According to DFT (LDA), Cs2 F6 Ni1 Tl1 (#225) has an average volume per atom of 16.5 A^3/atom.
According to optB88-vdW, Al1 Hf1 N3 Ti3 (#187) has an average volume per atom of 12.1 A^3/atom.
According to DFT-PBEsol, Ga2 La1 O6 Y1 (#123) (at 9 gigapascals) has an average volume per atom of 10.8 A^3/atom.
At the DFT (LDA) level, pyrochlore Y2Pt2O7 shows an average volume per atom of 11.5 A^3/atom.
According to DFT-PBEsol, Ag1 Pt1 (#221) has an average volume per atom of 15.8 A^3/atom.
According to DFT-PBE, scheelite calcium tungstate (biaxial ε_∥ = -1%, (001) plane) has an average volume per atom of 13.3 A^3/atom. Measurements on unstrained CaWO4 (I41/a) find a volume of 13.03 Å³/atom (diffraction).
At the DFT (r2SCAN) level, ordered Ge0.75Si0.25O2 (#10) (biaxial ε_∥ = +1%, (100) plane) shows an average volume per atom of 9.0 A^3/atom.
According to DFT-PBEsol, Ag7 Li1 (#225) has an average volume per atom of 16.4 A^3/atom.
At the vdW-DF-C09 level, gallium monochloride (GaCl) (#166) shows an average volume per atom of 24.5 A^3/atom.
At the MACE-MPA-0 (machine-learned potential) level, As1 K4 P1 Zn1 (#160) shows an average volume per atom of 35.7 A^3/atom.
According to AM05, titanium dioxide(B) ([001] axis strained uniaxially by +3.6%) has an average volume per atom of 12.1 A^3/atom. Measurements on unstrained TiO2 (P42/mnm) find a volume of 10.40 Å³/atom (diffraction).
According to SevenNet-l3i5+D3(BJ) (machine-learned potential), Al1 B2 N4 Sc1 (#111) has an average volume per atom of 8.8 A^3/atom.
According to DFT (r2SCAN), Nb2 O8 Ta1 Ti1 (#8) has an average volume per atom of 13.1 A^3/atom.
At the CHGNet 0.3.0+D3(BJ) (machine-learned potential) level, Li2TaSbO6 (R3) shows an average volume per atom of 11.1 A^3/atom.
According to DFT-PBEsol, gallium nitride (GaN) (biaxial ε_∥ = -1.2%, (11-20) plane) has an average volume per atom of 11.2 A^3/atom. In experiments on unstrained GaN (P63mc), the volume is 11.52 Å³/atom (diffraction).
According to PET-OMAD-S (machine-learned potential), Nb1 Si4 Ti2 Zr1 (#47) ([001] axis strained uniaxially by +2.4%) has an average volume per atom of 15.5 A^3/atom.
According to MACE-MPA-0 (machine-learned potential), Ca1 Zn5 (#191) has an average volume per atom of 17.7 A^3/atom.
At the EAM (force field) level, Mo1 Ta1 W6 (#10) (biaxial ε_∥ = +1%, (001) plane) shows an average volume per atom of 16.3 A^3/atom.
According to DFT (r2SCAN), barium hexaboride (BaB6) (#221) (biaxial ε_∥ = +3%, (111) plane) has an average volume per atom of 11.6 A^3/atom. Experimentally, unstrained BaB6 (Pm-3m) has a volume of 11.11 Å³/atom (diffraction).
According to DFT-PBEsol, In2Ga2AlN5 (R3m) has an average volume per atom of 12.8 A^3/atom.
At the DFT-PBE level, Ni3 Sn4 (#12) (biaxial ε_∥ = -0.8%, (010) plane) shows an average volume per atom of 18.6 A^3/atom. Measurements on unstrained Ni3 Sn4 (C2/m) find a volume of 17.86 Å³/atom (diffraction).
According to DFT-PBE, F3 Sn1 Tl1 (#221) has an average volume per atom of 20.9 A^3/atom.
At the DFT-PBEsol level, O6 Pb1 Sr1 Ti1 Zr1 (#99) ([001] axis strained uniaxially by -1.5%) shows an average volume per atom of 13.1 A^3/atom.
At the DFT (LDA) level, ordered GaSe0.25S0.75 (#156) shows an average volume per atom of 21.6 A^3/atom.
At the r2SCAN+rVV10 level, zinc-blende ZnSe (F-43m) shows an average volume per atom of 22.5 A^3/atom. As measured, it has a volume of 22.76 Å³/atom (diffraction).
At the PBE+D3(BJ) level, Mo1 S4 Zr1 (#187) ([11-20] axis strained uniaxially by -0.75%) shows an average volume per atom of 19.2 A^3/atom.
According to PET-OMat-S (machine-learned potential), trimanganese silicide (Mn3Si) (#221) has an average volume per atom of 11.7 A^3/atom. As measured, Mn3Si (Fm-3m) has a volume of 11.71 Å³/atom (diffraction).
According to rigid-ion Morse (force field), lithium calcium silicate (Li2CaSiO4) (#152) ([0001] axis strained uniaxially by -1.2%) has an average volume per atom of 11.1 A^3/atom. Experiment gives unstrained Li2CaSiO4 (I-42m) a volume of 10.33 Å³/atom (diffraction).
According to DFT-PBE, ordered In0.5Al0.5N (#156) (biaxial ε_∥ = +0.5%, (0001) plane) has an average volume per atom of 13.3 A^3/atom.
At the DFT (r2SCAN) level, SnSi4C2Ge3 (Cm) shows an average volume per atom of 17.5 A^3/atom.
At the SevenNet-0 (machine-learned potential) level, cubic potassium niobate shows an average volume per atom of 13.4 A^3/atom. Experiment gives KNbO3 (P4mm) a volume of 12.98 Å³/atom (diffraction).
At the rigid-ion Morse (force field) level, Sc2GeSiO7 (Cm) shows an average volume per atom of 12.1 A^3/atom.